Simulation summary

We ran PBE+D3(BJ) on InGaSeTe in Cm and found that its calculated band gap is 0.30 eV. When the (100) face of ordered In0.6Al0.4P in I-4m2 (t_film = 4.0 Å) is calculated with PBE, the calculated band gap is 1.65 eV. As measured, In0.6Al0.4P (alloy, P63mc) has a band gap of 2.23 eV (nanostructure, 300 K, photoluminescence).